Calculated properties

compound; space group; case; functional; remark; result; lab value
tetragonal DyPS4; I4_1/acd, #142; sulfur vacancy, site 32g at 0.09 0.11 0.0, in the growth that favours it most; r2SCAN with HSE06 band edges; further charges may be stable; formation energy with the Fermi level at midgap 0.90 eV; -
orthorhombic HfNBr; Pmmn, #59; -; DFT-HSE06; -; calculated 1L band gap 3.25 eV; -
tetragonal ordered Mg0.5Zn0.5S; P-4m2, #115; zinc vacancy, in the growth that favours it most; r2SCAN with HSE06 band edges; further charges may be stable; "E_form at the VBM (q = +4) 1.61 eV; E_form at the VBM (q = +3) 1.22 eV; E_form at the VBM (q = +2) 1.20 eV; E_form at the VBM (q = +1) 2.62 eV; E_form at the VBM (q = 0) 2.86 eV; E_form at the VBM (q = -1) 3.75 eV"; -
BaCa(CO3)2; P21/m; (001) surface, ending in O over C; DFT-r2SCAN; -; "energy of occupied surface states above the valence band maximum 0.95 eV; average surface stress (fxx + fyy)/2 (positive in tension) -0.7 N/m"; -
Tb0.75Lu0.25VO4; I4_1/amd, #141; chemically disordered alloy; DFT-r2SCAN; -; "mixing energy 1.1 meV atom⁻¹; interaction parameter of mixing Ω_mix 0.035 eV per shared site; mass density 5.80 g/cm³; unit-cell volume increase over the Vegard value 0.0 %"; -
monoclinic YBS3O12; C2/c, #15; beryllium substituting for boron, in the growth that favours it most; r2SCAN with HSE06 band edges; further charges may be stable; formation energy with the Fermi level at midgap -0.82 eV; -
alpha-quartz SiO2; P3221; S on O's site next to interstitial K; DFT-HSE06; S_O–K_i(+1) is lower with its parts further apart; pair binding energy (energy cost of separating the pair) for Fermi level in the middle of the gap 0.01 eV; -
tetragonal LaNi2Sn2 (101) surface; I4/mmm, #139; terminated by a half-occupied layer of La, with Ni beneath; DFT-r2SCAN; -; WF 3.30 eV; -
rhombohedral Hf3VTe8; R-3m, #166; -; r2SCAN+rVV10; -; "single-layer total magnetization 1.92 μB per formula unit; single-layer thickness (outermost atoms, center to center) 3.60 Å; layer strain upon isolation from the bulk 0.0 %; interlayer spacing in the crystal 7.01 Å; minimum interlayer atom–atom distance 4.10 Å"; -
PNF2; Cmc21; -; r2SCAN+rVV10; -; volume 13.2 Å3/atom; volume 14.20 Å³/atom (diffraction)
half-Heusler ScNiBi (111) surface; -; Bi-terminated, with Ni beneath, from the bulk band edges; DFT-r2SCAN; -; E_vac − E_CBM 4.37 eV; -
monoclinic Cd2Sn2AsP3; C2, #5; oxygen substituting for phosphorus, site 2b at 0 0.75 0.5; r2SCAN+rVV10 with HSE06 band edges; further charges may be stable; "transition level (-/+) above Ev 0.73 eV; transition level (-/+) below Ec 0.23 eV"; -